DFT results

r²SCAN run on Al4ZnNi2Hf (I4/mmm) finished: theoretical VBM–CBM gap = 0.0 eV
HSE06 run on GaRhFeZr (F-43m) finished: theoretical VBM–CBM gap = 0.0 eV
HSE06 run on K2BaCuN6O12 (Fmmm) finished: theoretical VBM–CBM gap = 2.7 eV
HSE06 run on Eu4OCl6 (P63mc) finished: theoretical VBM–CBM gap = 3.3 eV
r²SCAN+U+rVV10 run on KMnTiCl6 (C2/c) finished: theoretical VBM–CBM gap = 1.7 eV
HSE06 run on Pd4GeSe8 (R-3m) finished: theoretical VBM–CBM gap = 0.0 eV
HSE06 run on FeGd2SbO7 (Imma) finished: theoretical VBM–CBM gap = 3.4 eV; vs experimental value: FeGd2SbO7 (cubic pyrochlore, Fd-3m): band gap = 2.15 eV (powder, UV-visible absorption)
HSE06 run on SbO5S (P-1) finished: theoretical VBM–CBM gap = 3.1 eV
HSE06 run on C13H13NO2 (P21) finished: theoretical VBM–CBM gap = 3.7 eV
HSE06 run on YCu3Co4O12 (Im-3) finished: theoretical VBM–CBM gap = 2.2 eV
HSE06 run on NaAgCdF4 (Imma) finished: theoretical VBM–CBM gap = 3.6 eV
HSE06 run on La3CBr5 (C2/c) finished: theoretical VBM–CBM gap = 3.0 eV
r²SCAN run on CuRuCaSi2 (I-4m2) finished: theoretical VBM–CBM gap = 0.0 eV
HSE06 run on ScHgBr3 (R-3) finished: theoretical VBM–CBM gap = 1.9 eV
HSE06 run on MgCu2Rb3Br9 (P-3m1) finished: theoretical VBM–CBM gap = 0.1 eV
r²SCAN run on SnAu2MgBa (I-4m2) finished: theoretical VBM–CBM gap = 0.0 eV
HSE06 run on AcScB2O6 (R-3) finished: theoretical VBM–CBM gap = 6.8 eV
HSE06 run on TaMn3Li4S8 (R-3m) finished: theoretical VBM–CBM gap = 0.0 eV
HSE06 run on SnH4 (C2/c) finished: theoretical VBM–CBM gap = 5.8 eV
HSE06 run on monoclinic double perovskite NbNdBa2O6 (C2/m) (remark: 4f levels left out) finished: theoretical VBM–CBM gap = 4.6 eV; vs experimental value: NbNdBa2O6 (C2/m): band gap = 3.9 eV (nanostructure, UV-visible absorption)
HSE06 run on Cs2NiU3O12 (R-3m) finished: theoretical VBM–CBM gap = 2.3 eV
HSE06 run on Zr2Te (Pnma) finished: theoretical VBM–CBM gap = 0.0 eV
r²SCAN+U+rVV10 run on RbFe2Cl8 (C2/m) finished: theoretical VBM–CBM gap = 0.0 eV
HSE06 run on Sr9Co2Mn5O21 (C2/c) finished: theoretical VBM–CBM gap = 3.5 eV